First-principles data

crystal	space group	system	method	result	experiment
tetragonal BeCdGe2As4	I-4, no. 82	-	r2SCAN	unit-cell edge length a 5.664 angstrom; lattice constant c 11.21 angstrom; D_calc 5.230 g/cm3; mean nearest-neighbour distance 2.375 angstrom	-
orthorhombic silicon(IV) selenide	Ibam, no. 72	-	r²SCAN+D3(BJ)	unit-cell edge length a 5.954 angstrom; lattice parameter b 9.654 angstrom; lattice constant c 5.840 angstrom; D_calc 3.681 g/cm3; mean nearest-neighbour distance 2.281 angstrom; distance from silicon to the closest atom in its first coordination shell 2.281 angstrom	a = 6.003 Å (quoted from Pearson's Handbook, on the paper's own axes), density 3.65 g/cm³
NbVO5	P4/nmm	-	r2SCAN	unit-cell edge length a 6.773 angstrom; lattice constant c 4.087 angstrom; D_calc 3.965 g/cm3; mean nearest-neighbour distance 1.727 angstrom	-
orthorhombic AtIBr2	Cmc2_1, no. 36	at 4 GPa	rVV10	unit-cell edge length a 6.717 angstrom; lattice parameter b 8.892 angstrom; lattice constant c 8.816 angstrom; D_calc 6.265 g/cm3; mean nearest-neighbour distance 2.845 angstrom; distance from astatine to the closest atom in its first coordination shell 2.732 angstrom	-
Mn2Co3NiAu2N	Fmm2	-1.5% biaxial strain in the (001) plane	r2SCAN	unit-cell edge length a 7.280 angstrom; lattice parameter b 7.663 angstrom; lattice constant c 7.816 angstrom; D_calc 11.47 g/cm3; mean nearest-neighbour distance 2.115 angstrom; distance from cobalt to the closest atom in its first coordination shell 1.954 angstrom	-
C6Al2Cl10N2S4	P-1	+2% uniaxial strain along [001]	HSE06+D3	unit-cell edge length a 7.169 angstrom; lattice parameter b 7.341 angstrom; lattice constant c 11.55 angstrom; D_calc 1.911 g/cm3; mean nearest-neighbour distance 1.758 angstrom; distance from sulfur to the closest atom in its first coordination shell 1.544 angstrom	C6Al2Cl10N2S4 (P-1): a = 7.202, b = 7.229, c = 11.284 Å (293 K, X-ray diffraction, on the paper's own axes)
monoclinic K2ZrTiO6	Cm, no. 8	uniaxial strain ε = -0.8% along [100]	HSE06	unit-cell edge length a 10.56 angstrom; lattice parameter b 4.099 angstrom; lattice constant c 7.044 angstrom; D_calc 3.902 g/cm3; mean nearest-neighbour distance 1.963 angstrom; distance from oxygen to the closest atom in its first coordination shell 1.439 angstrom	-
tetragonal Y2Ni4AlSi3	P-4m2, no. 115	-0.8% biaxial strain parallel to (001)	r2SCAN	unit-cell edge length a 3.917 angstrom; lattice constant c 9.680 angstrom; D_calc 5.856 g/cm3; mean nearest-neighbour distance 2.449 angstrom; distance from nickel to the closest atom in its first coordination shell 2.290 angstrom; maximum distance from Ni to its first-shell neighbors 2.363 angstrom	-
orthorhombic K2CdSiTe4	Fmm2, no. 42	+1.5% biaxial strain parallel to (010)	HSE06	unit-cell edge length a 12.42 angstrom; lattice parameter b 12.23 angstrom; lattice constant c 21.84 angstrom; D_calc 4.380 g/cm3; mean nearest-neighbour distance 2.866 angstrom; distance from potassium to the closest atom in its first coordination shell 3.563 angstrom	-
MnB4	Pnnm	-	PBEsol	unit-cell edge length a 4.572 angstrom; lattice parameter b 5.338 angstrom; lattice constant c 2.920 angstrom; D_calc 4.574 g/cm3; mean nearest-neighbour distance 1.770 angstrom; distance from boron to the closest atom in its first coordination shell 1.712 angstrom	MnB4 (monoclinic): density 4.45 g/cm³ (theoretical density from lattice)
triclinic C30H16N9	P-1, no. 2	-	r²SCAN+D3(BJ)	unit-cell edge length a 7.698 angstrom; lattice parameter b 12.97 angstrom; lattice constant c 13.17 angstrom; D_calc 1.362 g/cm3; mean nearest-neighbour distance 1.157 angstrom; distance from nitrogen to the closest atom in its first coordination shell 1.159 angstrom	a = 7.727, b = 13.142, c = 13.315 Å (single crystal, 100 K, single-crystal X-ray diffraction, on the paper's own axes)
monoclinic ordered Ge0.5Si0.5O2	C2, no. 5	-	PBEsol	unit-cell edge length a 4.985 angstrom; lattice parameter b 8.915 angstrom; lattice constant c 8.448 angstrom; D_calc 2.914 g/cm3; conventional unit cell angle β 91.31 deg	-
C10H10Br2O2	Cc	at 2 GPa	HSE06+D3	unit-cell edge length a 5.122 angstrom; lattice parameter b 17.55 angstrom; lattice constant c 10.92 angstrom; D_calc 2.249 g/cm3; mean nearest-neighbour distance 1.216 angstrom; distance from carbon to the closest atom in its first coordination shell 1.083 angstrom	C10H10Br2O2 (Cc): a = 5.451, b = 18.595, c = 11.426 Å (single crystal, 295 K, single-crystal diffraction, on the paper's own axes)
tetragonal CoNi2Pd	P4/mmm, no. 123	+2% biaxial strain parallel to (001)	PBEsol	unit-cell edge length a 2.614 angstrom; lattice constant c 6.833 angstrom; D_calc 10.05 g/cm3; mean nearest-neighbour distance 2.471 angstrom; distance from cobalt to the closest atom in its first coordination shell 2.423 angstrom; maximum distance from Co to its first-shell neighbors 2.614 angstrom	-
orthorhombic V3GeN	Cmcm, no. 63	+3.6% biaxial strain parallel to (001)	r2SCAN	unit-cell edge length a 3.138 angstrom; lattice parameter b 10.39 angstrom; lattice constant c 7.513 angstrom; D_calc 6.492 g/cm3; mean nearest-neighbour distance 2.109 angstrom; distance from vanadium to the closest atom in its first coordination shell 1.930 angstrom	-
Mg2BeCd3Te6	P3m1	-	HSE06	unit-cell edge length a 4.504 angstrom; lattice constant c 22.29 angstrom; D_calc 4.923 g/cm3; mean nearest-neighbour distance 2.724 angstrom; distance from magnesium to the closest atom in its first coordination shell 2.774 angstrom; maximum distance from Mg to its first-shell neighbors 2.799 angstrom	-
trigonal Ti6Y2N	P-3m1, no. 164	at 3 GPa	r2SCAN	unit-cell edge length a 6.316 angstrom; lattice constant c 4.762 angstrom; D_calc 4.835 g/cm3; mean nearest-neighbour distance 2.281 angstrom; distance from yttrium to the closest atom in its first coordination shell 3.067 angstrom; maximum distance from Y to its first-shell neighbors 3.161 angstrom	-
rhombohedral IrAlF6	R-3, no. 148	-	r2SCAN	unit-cell edge length a 4.869 angstrom; lattice constant c 13.20 angstrom; D_calc 6.127 g/cm3; mean nearest-neighbour distance 1.832 angstrom	-
AuCu3Sn4	P-3m1	+1% uniaxial strain along [11-20]	r2SCAN	unit-cell edge length a 4.187 angstrom; lattice constant c 10.29 angstrom; D_calc 9.089 g/cm3; mean nearest-neighbour distance 2.619 angstrom; distance from tin to the closest atom in its first coordination shell 2.701 angstrom; maximum distance from Sn to its first-shell neighbors 2.842 angstrom	-
orthorhombic Cs3RbPd2H4	Amm2, no. 38	-	PBEsol	unit-cell edge length a 6.181 angstrom; lattice parameter b 6.185 angstrom; lattice constant c 13.05 angstrom; D_calc 4.665 g/cm3; mean nearest-neighbour distance 2.229 angstrom	-
Ca3Mg2Cu2As4	P-3m1	-	r2SCAN	unit-cell edge length a 4.237 angstrom; lattice constant c 15.09 angstrom; D_calc 4.216 g/cm3; mean nearest-neighbour distance 2.670 angstrom	-
tetragonal Al2GaP2As	I4mm, no. 107	-	r2SCAN	unit-cell edge length a 3.630 angstrom; lattice constant c 15.47 angstrom; D_calc 4.243 g/cm3; mean nearest-neighbour distance 2.534 angstrom; distance from phosphorus to the closest atom in its first coordination shell 2.494 angstrom; maximum distance from P to its first-shell neighbors 2.572 angstrom	-
trigonal Hg3SSe2	P3m1, no. 156	uniaxial strain ε = -2% along [0001]	r2SCAN	unit-cell edge length a 4.345 angstrom; lattice constant c 20.78 angstrom; D_calc 7.739 g/cm3; mean nearest-neighbour distance 2.627 angstrom; distance from selenium to the closest atom in its first coordination shell 2.656 angstrom; maximum distance from Se to its first-shell neighbors 2.692 angstrom	-
PbH4	C2/c	at 2 GPa	r²SCAN+D3(BJ)	unit-cell edge length a 8.456 angstrom; lattice parameter b 4.132 angstrom; lattice constant c 8.069 angstrom; D_calc 5.669 g/cm3; mean nearest-neighbour distance 1.753 angstrom	-